Simulation summary

Within r²SCAN+D3(BJ), Cl_Br^{0} in VBrCl (space group Cm) (36-atom cell, from the pure elements) (remark: doubtful: it includes the strain energy of another functional's geometry) is found to have a formation energy E_f of -0.50 eV.
Within DFT (LDA), Sr3Ca2O5 (space group C2/m) is found to have a volume per atom of 15.0 Å³/atom.
Within SevenNet-0+D3(BJ) (machine-learned potential), InGaO3 (space group R-3) is found to have a volume per atom of 11.4 Å³/atom. Experiment gives InGaO3 (P63/mmc) a volume of 11.42 Å³/atom (diffraction).
Sr6SnPbO2 (space group Fm-3m) was studied in DFT (PBE), where its formation energy per atom equals -1.49 eV/atom.
Mn substituting for Zn (site 2 of 3) in MgZn5O6 (space group R3) (1 in 10) was studied in hybrid DFT (HSE06), where its calculated energy gap between occupied and unoccupied states equals 1.951 eV, its net magnetic moment of the simulation cell (spin only) equals 5 Bohr magnetons and its largest on-site spin moment equals 4.498 Bohr magnetons.
Within r²SCAN+D3(BJ), YTaSe2S4 (space group Pm) is found to have a DOS near E_F (about ±0.4 eV) of 0.193 states/eV per atom and a mixing energy relative to YTaS6 and YTaSe6 in the Pm structure of 10.27 meV/atom.
Within DFT (PBEsol), Si3C5 (space group P-43m) is found to have a volume per atom of 9.1 Å³/atom.
VCr5Si2 (space group P-4m2) was studied in DFT (LDA) (remark: doubtful: it includes the strain energy of another functional's geometry), where its formation energy per atom equals -0.43 eV/atom.
The (010) surface of CdAs (space group Pbca) (3.9 Å film) was studied in HSE06@PBE, where its calculated smallest direct gap equals 1.599 eV.
As_Ga^{0} (site 2 of 4) in In3Ga4P5As2 (space group Cm) (28-atom cell, from the pure elements) was studied in r²SCAN+D4, where its formation energy E_f equals 2.55 eV.
Within SevenNet-0+D3(BJ) (machine-learned potential), a sheet of BiSbSeTe2 (space group R3m) (2 layers) is found to have an energy of cleavage of 0.47 J m⁻².
Within LAK, In2Al2AsSb3 (space group Amm2) is found to have a formation energy per atom of -0.30 eV/atom.
Within r²SCAN+rVV10, Nb substituting for Ti in HfTiCl8 (space group P2) (1 in 4) (remark: doubtful: it includes the strain energy of another functional's geometry) is found to have a substitution energy E_sub of 1.78 eV.
Sn3SiO8 (space group R-3) was studied in HSEsol, where its calculated largest E_g near the Fermi energy equals 2.870 eV and its calculated energy gap between occupied and unoccupied states equals 2.870 eV.
Within DFT (PBEsol), GeHfN2O (space group Cm) (remark: doubtful) is found to have a hole effective mass (harmonic mean over directions) of 2.207 m₀.
Within hybrid DFT (HSE06), the (110) facet of AlN (aluminum nitride) (space group F-43m) (4.6 Å film) is found to have a calculated smallest direct gap of 3.350 eV. Experimentally, AlN (F-43m) has a smallest direct gap of 5.93 eV (film, spectroscopic ellipsometry).